DFT results

## WMo3S4Se4 (P3m1, No. 156)
PET-OMAD-S+D3(BJ) (machine-learned potential) results
mean atomic volume: 17.5 Å3/atom

## C15 CaPt2 (Fd-3m)
RPBE results
density of states within about 0.2 eV of the Fermi energy: 0.701 states/eV per atom

## paraelectric LiNbO3
DFT (LDA) results
a: 5.130 Å
length of lattice vector c: 13.56 Å
mass density: 4.767 g/cm3
average distance from each atom to its closest neighbor: 1.936 Å
shortest interatomic distance involving Nb: 1.968 Å
expt.: a = 5.138, c = 13.499 Å (diffraction); LiNbO3 (trigonal, R3c): density 4.64 g/cm³ (X-ray density)

## Ta6O (C2/m, No. 12), -2% biaxial strain in the (001) plane
DFT-PBE results
density of states within about 0.2 eV of the Fermi energy: 0.522 states/eV per atom

## LiHg (P-6m2, No. 187)
DFT-PBE results
mean atomic volume: 20.6 Å3/atom
expt.: LiHg (Pm-3m): volume 17.76 Å³/atom (diffraction)

## ordered Cd0.5Zn0.5Se (R3m, No. 160)
r2SCAN+D3(BJ) results
E_f: -0.75 eV atom⁻¹

## Sr2Bi2O4BrCl (Amm2, No. 38), -1.5% biaxial strain in the (001) plane
PET-MAD-S 1.6 (machine-learned potential) results
mean atomic volume: 20.4 Å3/atom

## wurtzite ZnO (P63mc, No. 186)
vdW-DF-C09 results
compression modulus: 155 GPa
expt.: bulk modulus 143 GPa (hexagonal, polycrystal, 293 K)

## CsCl-type RhMn
DFT-PBE results
magnetic moment per atom: 2.02 μB per atom

## CaF2 (Fm-3m), -0.75% uniaxial strain along [110]
DFT-PBE results
mean atomic volume: 14.0 Å3/atom
expt.: unstrained CaF2 (Fm-3m): volume 13.58 Å³/atom (diffraction)

## inverse perovskite Ca3PbO, +2% uniaxial strain along [110]
MACE-MPA-0 (machine-learned potential) results
remark: without LO-TO splitting
ω_max(Γ): 257 cm-1

## Hf2SSe2Te (Cm, No. 8), +1.2% uniaxial strain along [001]
PBE+D3(BJ) results
energy difference ΔE with respect to the unstrained lattice: 0.955 meV per atom
uniaxial stress σ (positive in tension): 1.171 GPa